Simulation summary

Formula  Symmetry  System  Functional  Remark  Result  experiment
Fr2ZnCdAs2  P-6m2  +0.5% biaxial strain in the (0001) plane  HSEsol+SOC  doubtful: the gap is so narrow that the bands may be crossed or inverted  computed minimum direct energy gap 0.053 eV  -
Pd6SbTe2  I4mm  at 5 GPa  HSE06 hybrid DFT  -  N(E) within ~0.2 eV of E<sub>F</sub> 0.338 states/eV per atom  -
CrNi<sub>5</sub>C<sub>2</sub>N<sub>2</sub>  Cm  at 1.5 GPa  DFT (PBEsol)  -  N(E) within ~0.2 eV of E<sub>F</sub> 0.562 states/eV per atom  -
B-Ta2O5  C2/c  -4.5% uniaxial strain along [100]  HSE06 hybrid DFT  -  computed band gap E<sub>g</sub> 4.94 eV  unstrained Ta2O5 (phase not stated): band gap = 4.0 eV
NaInGeS<sub>4</sub>  I-4  -  HSE06 hybrid DFT  -  cell volume per atom 27.0 Å³ per atom  -
Cd<sub>2</sub>Zn<sub>4</sub>STe<sub>2</sub>Se<sub>3</sub>  Cm  -3% biaxial strain in the (001) plane, other dimensions held  r2SCAN meta-GGA  doubtful: two programs disagree under PBEsol  total energy per atom referenced to zero strain 21.79 meV per atom  -
WPt<sub>5</sub>  P4/mmm  at 4 GPa  r2SCAN meta-GGA  -  volume strain ε<sub>V</sub> -1.389 %  -
Cu<sub>2</sub>AuGaSe<sub>4</sub>  I-42m  -  DFT (PBEsol)  -  E<sub>form</sub> -0.22 eV atom⁻¹  -
Cl  Pbca  -  HSE06+D3  -  cell volume per atom 32.7 Å³ per atom  Cl (Cmce): volume = 29.12 Å³/atom (160 K, diffraction)
La2Ni4AuSi3  P-4m2  -  DFT (PBEsol)  -  E<sub>form</sub> -0.70 eV atom⁻¹  -
C5H3Br2N  Fmm2  -  optB88-vdW  -  cell volume per atom 14.2 Å³ per atom  -
Sc<sub>2</sub>Ga<sub>4</sub>AlInO<sub>12</sub>  C2  -2% uniaxial strain along [100]  HSE06 hybrid DFT  -  computed band gap E<sub>g</sub> 4.47 eV  -